DFT (r2SCAN) run on Mg2CdPb (F-43m), on the lattice of Li2CdPb (remark: doubtful) finished: ⟨vF⟩ = 9.176 10⁵ m/s
DFT (LDA) run on FePTe3, ultrathin sheet, uniaxial strain of +4% in the sheet plane, transverse to the shortest primitive vector (remark: doubtful) finished: work function = 4.95 eV
optB88-vdW run on ZrCl4 (P2/c) finished: E_form = -2.12 eV per atom; vs measured: formation enthalpy = -980 kJ/mol, or -2.03 eV/atom (monoclinic)
PET-OMAD-S (machine-learned potential) run on BaPO3 (P21/c), -1.5% uniaxial strain along [100] finished: elastic strain energy = 0.431 meV atom⁻¹, applied uniaxial stress (σ > 0 for tension) = -0.511 GPa
EAM (force field) run on Fe (I4/mmm), uniaxially strained by +1.2% along [001] (remark: doubtful) finished: elastic strain energy = 0.286 meV atom⁻¹, applied uniaxial stress (σ > 0 for tension) = 0.667 GPa
DFT (PBE) run on Ge3Si2C (P3m1), under biaxial strain of -1% in the (0001) plane finished: unit-cell edge length a = 3.717 Å, c lattice constant = 9.324 Å, D_calc = 4.258 g/cm^3, avg. NN distance rNN = 2.206 Å, shortest Ge–neighbor distance in the first coordination shell = 2.007 Å, longest Ge bond length in the first coordination shell = 2.444 Å
GFN1-xTB (tight binding) run on rock-salt PbTe (Fm-3m), under biaxial strain of +2% in the (001) plane finished: average volume per atom = 31.4 Å^3/atom; vs measured: unstrained PbTe (Fm-3m): volume = 33.60 Å³/atom (diffraction)
DFT (r2SCAN) run on CsVBr3 (P63/mmc) (remark: not the ground state) finished: average volume per atom = 32.7 Å^3/atom; vs measured: volume = 31.36 Å³/atom (diffraction)
GFN1-xTB (tight binding) run on Co2Ni2GeSi3 (Pm) finished: lowest zone-center optical phonon frequency (negative if imaginary) = 103.2 cm^-1
DFT (PBEsol) run on Ta3Co8Al (R3m), lattice fixed to that of Ta3Ru8Al finished: mean density of states in a window of roughly ±0.4 eV centred on EF = 1.498 states/eV per atom, spin polarisation in the vicinity of the Fermi level = -33.49 %, highest spin magnetic moment among all atomic sites = 1.568 μ_B
DFT (r2SCAN) run on InPO3 (R32) finished: conduction-band effective mass = 1.24 m_0
DFT (PBE) run on 8H-ZnS finished: low-frequency dielectric constant = 9.3; vs measured: ZnS (β, F-43m): static permittivity = 8.3
PET-OMat-S (machine-learned potential) run on HfO2 (Pca21), under biaxial strain of +1.6% in the (010) plane finished: average volume per atom = 11.5 Å^3/atom; vs measured: unstrained HfO2 (P21/c): volume = 11.53 Å³/atom (diffraction)
DFT (PBE) run on Li2TaNbO6 (R-3), uniaxially strained by +0.8% along [0001] (remark: doubtful: the k-points may have missed a band edge, or a crossing of bands) finished: theoretical Eg = 2.95 eV
PBEsol+D3(BJ) run on Ga6AlP2As5 (Cm) finished: average volume per atom = 21.8 Å^3/atom
Stillinger-Weber (force field) run on W2Mo2S5Se3, ultrathin sheet, +3.6% in-plane uniaxial strain perpendicular to the shortest lattice vector, other dimensions fixed finished: elastic strain energy = 12.89 meV atom⁻¹, uniaxial stress (tension positive) = 3.784 N/m